DFT results

Ga2 Mg1 N4 Sn1 [I-42m, No. 121] by DFT (r2SCAN) → optical permittivity ε_opt 5.73, lowest zone-center optical phonon frequency 177 cm^-1, frequency of the highest optical mode at the Γ point (LO–TO splitting included) 720 cm^-1, average polar-mode frequency ⟨ω⟩ 516 cm^-1
chalcopyrite CuGaTe2 [I-42d, No. 122] by Boltzmann equation in r2SCAN → off-diagonal fraction κOD/κL at 300 K (BTE, r2SCAN) 1.25 %, max-to-min anisotropy ratio of the phonon thermal conductivity at 300 K from r²SCAN BTE calculations 1.00, minimum over directions of the r2SCAN lattice thermal conductivity (LTC) at 300 K 11.7 W m⁻¹ K⁻¹, mean phonon Γ/ω at 300 K (r2SCAN BTE) 1.01 %, mean κ_lat at T = 300 K obtained by solving the phonon Boltzmann equation with r2SCAN force constants 11.75 W m⁻¹ K⁻¹ [expt.: thermal conductivity 6.7 W/(m K) (300 K, less the electrons' part, lattice part)]
beta-NaFeO2-type ZnGeN2, (100) slab by DFT (r2SCAN) → ionisation energy 5.61 eV
Ag3 Zr2 [P4/nmm, No. 129], (001) slab by DFT (r2SCAN) → surface energy 1.44 J/m2
Ba1 O6 Pb1 Te1 [P312, No. 149] by Boltzmann equation in r2SCAN → off-diagonal fraction κOD/κL at 300 K (BTE, r2SCAN) 3.07 %, max-to-min anisotropy ratio of the phonon thermal conductivity at 300 K from r²SCAN BTE calculations 1.61, r2SCAN BTE phonon thermal conductivity κph in the direction of poorest heat conduction at 300 K 2.74 W m⁻¹ K⁻¹, mean phonon Γ/ω at 300 K (r2SCAN BTE) 1.72 %, κl,avg at T = 300 K (r²SCAN) 3.86 W m⁻¹ K⁻¹
Y4Al2O9 [P21/c] by DFT (r2SCAN) → formation enthalpy -3.70 eV per atom
wolframite-type MgWO4 [P2/c] by DFT (r2SCAN) → BTE-calculated LTC along the a axis at 300 K using r2SCAN 6.91 W m⁻¹ K⁻¹, lattice contribution to the thermal conductivity along b at 300 K (Boltzmann transport, r2SCAN meta-GGA) 5.31 W m⁻¹ K⁻¹, lattice thermal conductivity κL in the c direction at 300 K from the phonon BTE with the r2SCAN functional 10.21 W m⁻¹ K⁻¹, phonon mean-free-path at a normalised accumulated thermal conductivity of 0.5 at 300 K (Peierls–Boltzmann equation, r²SCAN) 30.2 nm, directionally averaged lattice thermal conductivity κl at 300 K for a monoisotopic composition (Peierls–Boltzmann equation, r2SCAN) 7.55 W m⁻¹ K⁻¹, proportion of heat-carrying phonon scattering due to four-phonon interactions in an r2SCAN BTE calculation at 300 K 4.0 %
O4 Pb1 U1 [Pbcm, No. 57] by a photodiode's simulation (drift-diffusion, with HSE06's gap and AMSET on r2SCAN's bands) → bandwidth (BW) as a photodiode 0.55 GHz, bandwidth-efficiency product 0.55 GHz, saturation current density J_sat 96.4 A/cm², QE at 248 nm 100 %
O3 V1 Zr1 [R3c, No. 161] by r2SCAN+U → formation enthalpy -3.12 eV per atom
full-Heusler Co2CrGa by DFT (r2SCAN) → bulk modulus B0 217 GPa
Al2 Ba1 Mg5 [Immm, No. 71], (110) slab by DFT (r2SCAN) → workfunction 2.86 eV
Cu1 Mn1 S2 Tl1 [I-4m2, No. 119] by hybrid DFT (HSE06) → theoretical bandgap 2.11 eV
Cu6 Th5 [Cmmm, No. 65] by DFT (r2SCAN) → shear modulus 27 GPa, elastic modulus 73 GPa
Br7 In3 Pb2 [Cmc21, No. 36], (100) slab by DFT (r2SCAN) → ionisation energy 5.89 eV
C1 Mg1 N2 [R-3m, No. 166] by DD-RSH-CAM → theoretical DD-RSH-CAM Eg(min. direct) − Eg(fundamental) 0.57 eV
Sc4O4SeS2 [Amm2] by DFT (r2SCAN) → shear modulus 52 GPa, elastic modulus 136 GPa
Co1 N3 Nd2 [Immm, No. 71] by DFT (r2SCAN) → bulk modulus B0 171 GPa
Na2MgTl [P63/mmc] by DFT (r2SCAN) → bulk modulus B0 19 GPa
Bi6 O12 Ta1 [R-3, No. 148] by r2SCAN+rVV10 → crystal density 9.44 g cm⁻³, decomposition energy ΔEd (compound minus competing phases) 48 meV atom⁻¹, atomisation energy per atom 4.68 eV per atom, total density of states (TDOS) at EF 0.51 per eV per atom
Co4 Ga3 Ge1 [Im-3m, No. 229] by DFT (r2SCAN) → crystal density 9.17 g cm⁻³, decomposition energy ΔEd (compound minus competing phases) 45 meV atom⁻¹, atomisation energy per atom 4.04 eV per atom, total density of states (TDOS) at EF 0.25 per eV per atom
BiTiNbO6 [Pna21] by DFT (r2SCAN) → shear modulus 78 GPa, elastic modulus 196 GPa
Cu2 Ga2 S1 Se3 [C2, No. 5] by AMSET without the carriers' screening of phonons (r2SCAN's bands fitted to HSE06's, with spin-orbit coupling) → relative contribution of polar optical phonons to hole scattering in the pure crystal at 600 K 96 %, thermoelectric power factor (PF) anisotropy ratio, best/worst axis, with hole doping optimized for the best axis (AMSET, T = 600 K) 1.1, maximum p-type power factor along the best axis at 600 K from AMSET 23.9 μW/(cm K²), σ (p = 10¹⁹ cm⁻³, 600 K, AMSET) 35 S/cm, hole drift mobility μ computed using AMSET at a carrier density of 10¹⁹ cm⁻³ and 600 K 22 cm²/(V s)
Hg4SeS3 [R3m], (10-11) surface by DFT (r2SCAN) → surface energy 0.25 J/m2
Cs1 Pb1 Tl1 [Cm, No. 8] by DFT (PBEsol) → bulk modulus B0 14 GPa